Simulation summary

orthorhombic ordered GaSbP1.25As0.75 (No. 25) was studied in GAM (remark: doubtful: it relaxed to a cell whose proportions differ from the given one's by over 8%), where its volume equals 25.1 Å³ per atom.
Within DFT (r2SCAN), orthorhombic Li2HgSiS2Se2 (No. 40) is found to have a volume of 22.7 Å³ per atom.
Within MACE-MPA-0 (machine-learned potential), CuPTe3 (P42/mnm) is found to have a volume of 29.6 Å³ per atom.
Zr2Pt3SSe9 (Cm) was studied in r²SCAN+D3(BJ), where its volume equals 22.6 Å³ per atom.
Within BEEF-vdW, 4Hc-tantalum diselenide is found to have a volume of 24.0 Å³ per atom. When it is measured, the volume is 21.75 Å³/atom (diffraction).
Within DFT (r2SCAN), hexagonal Mg9Te2SeC9 (No. 189) is found to have a volume of 15.2 Å³ per atom.
Zn6SSeTe4 (Cm) was studied in Stillinger-Weber (force field), where its volume equals 29.1 Å³ per atom.
tetragonal lithium barium orthosilicate (No. 121) was studied in DFT (r2SCAN), where its volume equals 12.3 Å³ per atom. As measured, Li2BaSiO4 (P63cm) has a volume of 12.55 Å³/atom (298 K, diffraction).
Within DFT (LDA), tetragonal MnPb2 (No. 140) (remark: not the ground state) is found to have a volume of 21.0 Å³ per atom.
trigonal SrSiTaVO8 (No. 143) was studied in DFT (r2SCAN), where its volume equals 14.1 Å³ per atom.
Within DFT (r2SCAN), delafossite PtCoO2 is found to have a volume of 10.2 Å³ per atom.
monoclinic C4H10Se (No. 4) (at 4 GPa) was studied in r²SCAN+D3(BJ), where its volume equals 7.5 Å³ per atom.
WAu5 (P-62m) (+1.2% biaxial strain in the (0001) plane) was studied in EAM (force field), where its volume equals 17.5 Å³ per atom.
Within PET-OMat-S (machine-learned potential), tetragonal La5Cd2Sn (No. 140) is found to have a volume of 32.4 Å³ per atom.
Within DFT (r2SCAN), Hf4Pd7Ge6 (Im-3m) (at 2.5 GPa) is found to have a volume of 16.2 Å³ per atom.
Within MACE-MPA-0 (machine-learned potential), orthorhombic BaVMnP2 (No. 22) (remark: not the ground state) is found to have a volume of 20.0 Å³ per atom.